{"formula": "BaSrCa2Cu", "sg": "P4/mmm", "xc": "PBEsol", "computed bandgap energy [eV]": 0.00}
{"formula": "lithium gallium diselenide", "sg": "P-4m2", "xc": "GW (G0W0@HSE06)", "computed bandgap energy [eV]": 3.14, "lab value": "LiGaSe2 (Pna21): band gap 3.13 eV (295 K, optical transmittance)"}
{"formula": "Ca₄N₂ClI", "sg": "P-6m2", "case": "at 2 GPa", "xc": "HSE06", "computed bandgap energy [eV]": 3.40}
{"formula": "HfSiC₂", "sg": "Cm", "case": "on the lattice of TiSiC2", "xc": "WC", "remark": "doubtful: a control may not isolate what it is meant to, or may not be quite as described", "computed bandgap energy [eV]": 0.52}
{"formula": "PdS₂Cl₆", "sg": "P-1", "case": "at 3 GPa", "xc": "LDA", "computed bandgap energy [eV]": 1.34}
{"formula": "Ca2In3GaTe8", "sg": "Pm", "case": "+3.6% biaxial strain in the (010) plane, other dimensions held", "xc": "HSE06", "computed bandgap energy [eV]": 1.58}
{"formula": "RhCaP", "sg": "P-6m2", "xc": "OFR2", "computed bandgap energy [eV]": 0.00}
{"formula": "ordered Rb₀.₅Li₀.₅Br", "sg": "Immm", "xc": "AM05", "computed bandgap energy [eV]": 4.31}
{"formula": "Sn5SSe2Te2", "sg": "R3m", "case": "on the lattice of Pb5SSe2Te2", "xc": "r2SCAN", "computed bandgap energy [eV]": 0.43}
{"formula": "HfCu₂P₂", "sg": "P-3m1", "xc": "HSE06", "computed bandgap energy [eV]": 0.00}
{"formula": "NiFeP", "sg": "P-62m", "case": "+5.4% shear strain between [11-20] and [0001]", "xc": "PBEsol+DMFT", "computed bandgap energy [eV]": 0.00}
{"formula": "Al₂InScN₄", "sg": "P-4m2", "case": "+1.2% biaxial strain in the (100) plane", "xc": "rSCAN", "computed bandgap energy [eV]": 2.22}